{"formula": "α-gallium(III) oxide", "sg": "R-3c, No. 167", "case": "(0001) surface, 6.7 Å film", "xc": "HSE06@PBE", "calculated smallest direct gap [eV]": 4.811, "experimental value": "bulk Ga2O3 (α (corundum), R-3c): smallest direct gap = 5.3 eV"}
{"formula": "2H-aluminum nitride", "case": "(10-10) surface, 8.1 Å film", "xc": "HSE06@PBE", "calculated smallest direct gap [eV]": 3.828, "experimental value": "bulk AlN (2H, P63mc): band gap = 6.2 eV (300 K)"}
{"formula": "BaGa2As2", "sg": "P21/c", "case": "(010) surface, 5.1 Å film", "xc": "PBE0@PBE", "calculated smallest direct gap [eV]": 2.175}
{"formula": "Sr2TiSnO6", "sg": "I4/m", "case": "(100) surface, 8.5 Å film", "xc": "PBE", "calculated smallest direct gap [eV]": 2.468}
{"formula": "boron nitride", "sg": "P-6m2, No. 187", "case": "two-dimensional structure, 5 layers", "xc": "r2SCAN", "calculated smallest direct gap [eV]": 5.128, "experimental value": "BN (hexagonal (h-BN), P63/mmc): smallest direct gap = 6.4 eV (film, 300 K, photocurrent spectroscopy)"}
{"formula": "ordered Mg0.6Zn0.4O", "sg": "Immm, No. 71", "xc": "HSE06@PBE", "calculated smallest direct gap [eV]": 4.554}
{"formula": "alpha-cadmium sulphate", "case": "(100) surface, 13.2 Å film", "xc": "PW91", "calculated smallest direct gap [eV]": 3.090}
{"formula": "rock-salt KCl", "sg": "Fm-3m", "case": "(001) surface, 12.4 Å film", "xc": "PBE", "calculated smallest direct gap [eV]": 5.148, "experimental value": "bulk KCl (Fm-3m): band gap = 8.5 eV"}
{"formula": "Bi2Sb2Se3Te3", "sg": "Cm, No. 8", "case": "two-dimensional structure, 2 layers", "xc": "HSE06@PBE", "calculated smallest direct gap [eV]": 0.807}
{"formula": "GaAl2P3", "sg": "P3m1, No. 156", "case": "(11-20) surface, 5.8 Å film", "xc": "HSE06@PBE", "calculated smallest direct gap [eV]": 1.285}
{"formula": "CaCuP", "sg": "P6_3/mmc, No. 194", "case": "(11-20) surface, 8.0 Å film", "xc": "PBEsol", "calculated smallest direct gap [eV]": 0.766}
{"formula": "3C-SiC", "sg": "F-43m", "case": "(110) surface, 7.7 Å film, hydrogen-capped", "xc": "HSE06@PBE", "calculated smallest direct gap [eV]": 3.150, "experimental value": "bulk SiC (3C, F-43m): smallest direct gap = 6.0 eV (298 K)"}
{"formula": "zinc-blende gallium(III) nitride", "sg": "F-43m, No. 216", "case": "(110) surface, 8.1 Å film", "xc": "HSE06@PBE", "calculated smallest direct gap [eV]": 2.832, "experimental value": "bulk GaN (zincblende, F-43m): band gap = 3.3 eV (0 K)"}
{"formula": "TiSiC2", "sg": "P6_3mc, No. 186", "case": "(10-10) surface, 11.2 Å film", "xc": "LDA", "calculated smallest direct gap [eV]": 0.518}
{"formula": "PbBi2Se4", "sg": "R-3m, No. 166", "xc": "rev-vdW-DF2", "calculated smallest direct gap [eV]": 0.299, "experimental value": "band gap = 0.32 eV"}
{"formula": "ordered KCl0.5I0.5", "sg": "R-3m, No. 166", "xc": "PBEsol+D3(BJ)", "calculated smallest direct gap [eV]": 3.938}
{"formula": "lithium hydride", "sg": "Fm-3m, No. 225", "case": "(110) surface, 9.8 Å film", "xc": "HSE03", "calculated smallest direct gap [eV]": 3.708}
{"formula": "wurtzite magnesium telluride", "sg": "P6_3mc, No. 186", "xc": "r2SCAN+D4", "calculated smallest direct gap [eV]": 3.050, "experimental value": "band gap = 3.49 eV (β, wurtzite, direct)"}
{"formula": "alpha-platinum(IV) oxide", "sg": "P-3m1, No. 164", "xc": "HSE06@PBE", "calculated smallest direct gap [eV]": 3.421}
{"formula": "rhombohedral antimony(III) telluride", "sg": "R-3m, No. 166", "case": "two-dimensional structure, 1 layer", "xc": "r2SCAN+D3(BJ)", "calculated smallest direct gap [eV]": 1.090}
{"formula": "zinc sulphide", "sg": "R3m, No. 160", "xc": "PBE", "calculated smallest direct gap [eV]": 2.030, "experimental value": "ZnS (sphalerite, F-43m): band gap = 3.8 eV (p-type)"}
{"formula": "HfSnS4", "sg": "Imma, No. 74", "xc": "r2SCAN", "calculated smallest direct gap [eV]": 0.787}
{"formula": "ordered AlTe0.5Se0.5", "sg": "R3m, No. 160", "case": "two-dimensional structure, 1 layer", "xc": "PBE+D3(BJ)", "calculated smallest direct gap [eV]": 1.918}
{"formula": "Y2SSe2", "sg": "P-6m2, No. 187", "case": "(11-20) surface, 6.6 Å film", "xc": "HSE06@PBE", "calculated smallest direct gap [eV]": 1.364}
{"formula": "potassium aluminum tetrafluoride", "case": "film with its surfaces parallel to the (100) planes, about 7 Å thick (on the ordered crystal's own axes), with Cl for the outermost F", "xc": "HSEsol", "calculated smallest direct gap [eV]": 6.533}
{"formula": "Ge2N2O", "sg": "Cmc2_1, No. 36", "xc": "PBE", "calculated smallest direct gap [eV]": 3.053}
{"formula": "SnSSe", "sg": "C2/m, No. 12", "xc": "PBE+D3(BJ)", "calculated smallest direct gap [eV]": 1.057}
{"formula": "B1 silver(I) chloride", "case": "(001) surface, 5.4 Å film", "xc": "PBE0@PBE", "calculated smallest direct gap [eV]": 4.588, "experimental value": "bulk AgCl (Fm-3m): smallest direct gap = 5.1 eV (roughly, at an unstated temperature, from the absorption edge)"}
{"formula": "palladium thiophosphate", "sg": "P-3m1, No. 164", "case": "two-dimensional structure, 2 layers", "xc": "PBE0@PBE", "calculated smallest direct gap [eV]": 3.619}
{"formula": "Hf2ZrSe6", "sg": "P-31m, No. 162", "case": "two-dimensional structure, 3 layers", "xc": "r2SCAN+D3(BJ)-ATM", "calculated smallest direct gap [eV]": 1.571}
{"formula": "cadmium(II) chloride", "sg": "R-3m, No. 166", "case": "two-dimensional structure, 3 layers", "xc": "r2SCAN+D4", "calculated smallest direct gap [eV]": 4.366, "experimental value": "bulk CdCl2 (R-3m): band gap = 6.4 eV (single crystal, near-normal-incidence reflectance)"}
{"formula": "ordered Sn0.25Si0.75", "sg": "Pmn2_1, No. 31", "case": "(100) surface, 8.1 Å film, hydrogen-capped", "xc": "r2SCAN", "calculated smallest direct gap [eV]": 1.364}